Simulation summary

Crystal  Space group  System  Functional  Remark  Result  expt.
rock salt cesium hydride  Fm3̄m  -  PET-OMat-S (machine-learned potential)  -  V/N 33.5 Å3/atom  volume 32.40 Å³/atom (diffraction)
tin nitride  P31c  substitutional oxygen on the nitrogen site (site 4 of 4), 1 in 16  r²SCAN  -  a-axis lattice constant 9.132 Å; length of lattice vector c 6.663 Å; doped-site bond distance d_avg, averaged over the 3 nearest neighbours 2.090 Å; per-atom volume change ΔV/V_0 1.456 %  -
Li₂TaNbO₆  R3  -  mBJ  -  hole effective mass (harmonic mean over directions) 2.241 m0  -
Au3CuSn4  P-3m1  -  GGA-PBEsol  -  density of states N(E) averaged over approximately E_F ± 0.2 eV 0.352 states/eV per atom  -
SnGe₇  P4̄3m  -  GFN1-xTB (tight binding)  -  polycrystalline transverse sound velocity 2.407 km/s; Θ_D (elastic) 273.5 K  -
monoclinic rubidium tantalate  -  substitutional nitrogen on the oxygen site (site 2 of 4), 8.33% N  r²SCAN  -  total spin moment m_s of the cell 1 μB; largest local spin magnetic moment μ_spin 0.537 μB  -
BaCu₂Ga  R3̄m  (112̄0) surface plane, 4.3 Å film  GGA-PBE  -  work function 2.89 eV  -
MoAg  P2₁/m  substitutional tungsten on the molybdenum site, 1 in 16  r²SCAN  doubtful: it includes the strain energy of another functional's geometry  substitutional energy 0.28 eV  -